rVV10 predicts that monoclinic C34H24O2 (space group C2/c, monoclinic) has a bulk modulus of 12 GPa.
PET-MAD-S 1.6 (machine-learned potential) predicts that tetragonal Sr2HfSe4 (space group I4/mmm, tetragonal) has a bulk modulus of 53 GPa.
PBEsol predicts that rhombohedral MgAl2PbO6 (space group R3, rhombohedral) (constrained to the MgAl2GeO6 lattice) has a bulk modulus of 265 GPa.
MACE-MPA-0+D3(BJ) (machine-learned potential) predicts that trigonal InSbS3 (space group P3m1, trigonal) has a bulk modulus of 36 GPa.
PET-OMat-S (machine-learned potential) predicts that Li (space group Im-3m) has a bulk modulus of 13 GPa. Experiment gives Li (Im-3m) a bulk modulus of 11.1 GPa (polycrystal, 295 K, ultrasonic pulse-echo).
SevenNet-l3i5 (machine-learned potential) gives Pb2SnCdTe4 (space group C2/m) a bulk modulus of 39 GPa.
MACE-MPA-0 (machine-learned potential) gives Mg5CuIn (space group P4/mmm) a bulk modulus of 40 GPa.
PBEsol predicts that orthorhombic Rb2TlBr3 (space group Immm, orthorhombic) has a bulk modulus of 16 GPa.